crystal, symmetry, case, functional, volume [Å³ per atom], experimental value
trigonal C3Ge2Si, P3m1, -, DFT (LDA), 11.0, -
monoclinic magnesium sesquicarbide (Mg2C3), C2/m, +1.2% [001] uniaxial strain, hybrid DFT (HSE06), 10.9, -
monoclinic ZnGePAs, Cc, -, MS-PBEl, 21.5, -
tetragonal AlInP2, I-42d, -3% isotropic strain within the (001) plane, GFN1-xTB (tight binding), 23.1, -
MgTl2SiTe4, I-42m, +3% uniaxial strain along [100], DFT (r2SCAN), 32.9, -
tetragonal LiBSiO4, I-4, -, hybrid DFT (HSE06), 9.5, volume = 9.29 Å³/atom (diffraction)
FrAgCu2Se2, C2/m, +2% biaxial strain in the (010) plane, TM, 31.0, -
orthorhombic Pb2Zr, Cmcm, -, MACE-MPA-0 (machine-learned potential), 25.4, -
monoclinic lutetium sulfide (Lu2S3), C2/c, -, optB88-vdW, 23.6, -
monoclinic Sc4AsSb2Bi, P2/m, -, DFT (r2SCAN), 24.6, -
hexagonal scandium monotelluride (ScTe), P63/mmc, +1.6% isotropic strain within the (0001) plane, DFT-PBEsol, 24.7, "unstrained ScTe (P63/mmc): volume = 24.71 Å³/atom (293 K, diffraction)"
SrPt2ZnCd, I-4m2, -, optPBE-vdW, 22.1, -